NiAs-type VP (P63/mmc) | RPBE (remark: doubtful: a missing or small moment may come from starting with too little spin, or none) | density of electronic states g(E) within roughly 0.4 eV on either side of the Fermi level: 0.692 states/eV per atom
WTaSe2Te2 (P-6m2), +1.6% uniaxial strain along [1-100], other dimensions held | vdW-DF-C09 | density of electronic states g(E) within roughly 0.2 eV on either side of the Fermi level: 0.545 states/eV per atom
NbTiS4 (P-6m2) | DFT-LDA (remark: doubtful: it includes the strain energy of another functional's geometry) | formation energy from the elements: -1.39 eV/atom
GaBSb2 (P-4m2) | SevenNet-0+D3(BJ) (machine-learned potential) (remark: without LO-TO splitting) | highest optical phonon frequency at Γ: 536 cm-1
Ca3PCl3 (Pm-3m), +3.6% shear strain between [110] and [001] | GW (G₀W₀@PBE) | theoretical Eg (direct): 3.319 eV
SiSn (P63/mmc) | optB86b-vdW | formation energy from the elements: 0.35 eV/atom
MgZn4O5 (R3m), -0.75% biaxial strain in the (0001) plane | DFT-LDA | E(ε) − E(0): 1.051 meV/atom | mean in-plane normal stress in the tension-positive convention: -1.938 GPa
BeCl2 (Fm-3m) | PET-OMAD-S+D3(BJ) (machine-learned potential) | formation energy from the elements: -0.52 eV/atom [lab value: BeCl2 (α): formation enthalpy = -117.1 kcal/mol (298 K)]
sinoite (Si2N2O), +1.2% biaxial strain in the (001) plane | PET-OMat-S (machine-learned potential) | E(ε) − E(0): 3.554 meV/atom | mean in-plane normal stress in the tension-positive convention: 3.994 GPa
InAlSb2 (R3m), on the lattice of GaAlSb2 | DFT-LDA | C33: 124.9 GPa | C44: 22.90 GPa | Voigt-Reuss-Hill Poisson ratio ν_VRH: 0.346 | polycrystalline longitudinal sound velocity: 4.446 km/s | polycrystalline transverse sound velocity: 2.155 km/s | Debye temperature from elastic constants: 237.2 K
ScGaAl2P4 (P4/mmm), +1% biaxial strain in the (001) plane | GFN1-xTB (tight binding) | cell volume per atom: 17.3 Å³/atom
HfGeO4 (C2/m) | DFT (PBEsol) | ρ_calc: 6.821 g cm⁻³ | mean nearest-neighbor separation: 1.841 angstrom | length of lattice vector b: 3.864 angstrom | unit cell dimension c: 7.144 angstrom | β angle of the conventional unit cell: 111.4 degrees | average Ge-site bond length (6 nearest neighbors): 2.018 angstrom
TiGeSi2N4O2 (P1), +2% uniaxial strain along [010], other dimensions held | DFT-LDA | directionally averaged hole effective mass (harmonic mean): 2.162 mₑ
BaCaSn2O6 (P4/mmm) | DFT (PBEsol) | ρ_calc: 6.253 g cm⁻³ | mean nearest-neighbor separation: 2.194 angstrom | cell parameter a: 4.080 angstrom | unit cell dimension c: 8.150 angstrom | average Ca-site bond length (12 nearest neighbors): 2.840 angstrom
Li2TaNbO6 (Amm2) | DFT (PBEsol) | static relative permittivity: 9.2
altaite (PbTe), at 3 GPa | r2SCAN meta-GGA | cell volume per atom: 32.6 Å³/atom [lab value: PbTe (Fm-3m) at ambient pressure: volume = 29.18 Å³/atom (diffraction)]
2H-WSe2 (P63/mmc) | DFT-LDA | cell volume per atom: 19.6 Å³/atom [lab value: volume = 20.26 Å³/atom (diffraction)]
KLaTi2O6 (P4/mmm) | PET-OMAD-S (machine-learned potential) | cell volume per atom: 11.9 Å³/atom
RuSe2 (Pnnm), -1.6% uniaxial strain along [010] | DFT (PBEsol) | lowest optical-branch frequency at the BZ center (negative for an imaginary mode): 125.7 cm-1
Na2Zn2O3 (P21/c), -2.4% biaxial strain in the (100) plane | r2SCAN meta-GGA | cell parameter a: 5.828 angstrom | length of lattice vector b: 5.735 angstrom | unit cell dimension c: 5.781 angstrom | ρ_calc: 4.304 g cm⁻³ | mean nearest-neighbor separation: 2.027 angstrom | minimum distance from Zn to its nearest neighbors: 1.930 angstrom
Pd2Ge (P63/mmc), at 7.5 GPa | DFT (PBEsol) | cell parameter a: 4.230 angstrom | unit cell dimension c: 5.456 angstrom | ρ_calc: 11.22 g cm⁻³ | mean nearest-neighbor separation: 2.537 angstrom | minimum distance from Ge to its nearest neighbors: 2.442 angstrom | longest Ge–neighbour distance in the first coordination sphere: 2.797 angstrom [lab value: Pd2Ge (Fe2P type, P-62m) at ambient pressure: density = 10.69 g/cm³ (X-ray density)]
GeTaCSn (Pmm2) | optB86b-vdW | density of electronic states g(E) within roughly 0.2 eV on either side of the Fermi level: 0.545 states/eV per atom | Fermi-surface average of vF: 4.548 10⁵ m/s
α-Ta2C (P-3m1) | PW91 | density of electronic states g(E) within roughly 0.2 eV on either side of the Fermi level: 0.240 states/eV per atom
CaMnTe2 (C2/m), -1.5% uniaxial strain along [010] | DFT (PBE) | longest Mn–neighbour distance in the first coordination sphere: 2.979 angstrom | mean ε_trans: 0.417 %